Within PBEsol, Sc2InGaO6 [P-3m1] is found to have an effective mass of electrons of 0.29 mₑ.

1T-HfS2 [P-3m1] (+3% biaxial strain in the (0001) plane) was studied in LDA, where its strain energy Es equals 19.45 meV atom⁻¹ and its direction-averaged in-plane stress σip (positive for tension) equals 4.788 GPa.

Ba2TiSnO6 [Amm2] (+0.8% uniaxial strain along [100]) was studied in PBEsol, where its a equals 8.107 Å, its lattice parameter b equals 5.756 Å, its c lattice constant equals 5.777 Å, its theoretical density equals 6.619 g/cc, its average nearest-neighbour interatomic distance equals 2.123 Å and its shortest center-to-vertex distance in the Sn coordination polyhedron equals 2.036 Å.

Within PBE, cubic perovskite BaCrO₃ [No. 221] (remark: not the ground state) is found to have an electronic density of states near the Fermi level (within about 0.2 eV) of 0.671 states/eV per atom, a spin polarization ratio near the Fermi energy of 98.88 % and a max. atomic spin moment ms of 1.767 μ_B.

WSO₆ [No. 139] (at 7.5 GPa) was studied in PBEsol, where its cell volume per atom equals 11 Å^3/atom.

PbSrTi₂O₆ [No. 99] (uniaxial strain ∥ [110]: -3%) was studied in rVV10 (remark: doubtful: it relaxed to a cell whose proportions differ from the given one's by over 8%), where its cell volume per atom equals 13 Å^3/atom.

Within LDA, ordered LiTa₀.₅Nb₀.₅O₃ [No. 12] is found to have an energy relative to the C2 ordering of -0.488 meV atom⁻¹.

Within PBE+D3(BJ), ordered WS₁.₅Se₀.₅ [No. 25] (uniaxial strain ∥ [001]: -1%) is found to have a min. optical phonon freq. at Γ (imag. as negative) of 28.15 cm⁻¹.

Cu₂SeBr₂ [No. 47] was studied in rev-vdW-DF2, where its cell volume per atom equals 26 Å^3/atom.

Within PET-OMat-S (machine-learned potential), O3-lithium titanium disulfide is found to have a polycrystalline shear modulus in the Voigt-Reuss-Hill approximation of 39.96 GPa, a polycrystalline Young's modulus (Hill) of 98.92 GPa, a C11 of 123.7 GPa, a C12 of 22.83 GPa, a C13 of 38.73 GPa and a C33 of 118.2 GPa.

InScO3 [R3c] (on the lattice of GaScO3) was studied in HSE06, where its theoretical minimum direct band gap equals 5.069 eV.

Within LDA, a sheet of BiSb3S6 (+0.8% biaxial strain in its plane) (remark: doubtful) is found to have a shortest center-to-vertex distance in the S coordination polyhedron of 2.527 Å.

Within MACE-MPA-0 (machine-learned potential), TiSiO₄ (titanium orthosilicate) [No. 3] (+3.6% biaxial strain parallel to (001), zero out-of-plane strain) is found to have a strain energy Es of 7.292 meV atom⁻¹ and a direction-averaged in-plane stress σip (positive for tension) of 2.633 GPa.

Within MACE-MPA-0 (machine-learned potential), CrZn₃As₂Cl₂ [No. 35] is found to have a formation energy of -0.4 eV/atom.

Within r²SCAN, Ni₃IrGe₂Si₂ [No. 107] (uniaxial strain ∥ [110]: -2%) is found to have an electronic density of states near the Fermi level (within about 0.2 eV) of 0.210 states/eV per atom.

Mn (manganese) [No. 225] (starting from cubic close packing) was studied in PBEsol, where its cell volume per atom equals 10 Å^3/atom. Experimentally, Mn (I-43m) has a volume of 12.21 Å³/atom (298 K, diffraction).

Within RPBE, ScAlO₃ (scandium aluminate) [No. 161] (-3.6% axial strain along [0001] at fixed cross-section) is found to have a strain energy Es of 10.07 meV atom⁻¹ and a uniaxial normal stress (compression negative) of -8.878 GPa.

Within B3LYP, layered perovskite strontium orthotitanate (+0.75% equibiaxial strain in (100)) is found to have a theoretical minimum direct band gap of 3.959 eV.

Within PBEsol, hexagonal Gd2O3 [P-3m1] is found to have an a of 3.705 Å, a c lattice constant of 5.833 Å, a theoretical density of 8.679 g/cc and an average nearest-neighbour interatomic distance of 2.299 Å. Experimentally, Gd2O3 (cubic D5_3, Ia-3) has a density of 7.407 g/cm³.

Within PBEsol, Mn2Co4GaSi [R-3m] is found to have a total magnetic moment per atom of 1.1 μB per atom.

A sheet of MoSSe was studied in HSE03, where its theoretical electronic band gap equals 0.0 eV.

ordered Hf₀.₂₅Zr₀.₂₅Ti₀.₅S₂ [No. 6] was studied in PBEsol, where its shortest center-to-vertex distance in the S coordination polyhedron equals 2.395 Å and its longest S–neighbour distance in the first coordination sphere equals 2.796 Å.

Within PBE+D3(BJ), SnSi5C6 [R3] (+0.8% biaxial strain in the (0001) plane) is found to have a theoretical electronic band gap of 2.7 eV.

Within rev-vdW-DF2, AgPb4O4Cl [P4/n] (-2.25% biaxial strain in the (001) plane) is found to have a strain energy Es of 4.826 meV atom⁻¹ and a direction-averaged in-plane stress σip (positive for tension) of -1.433 GPa.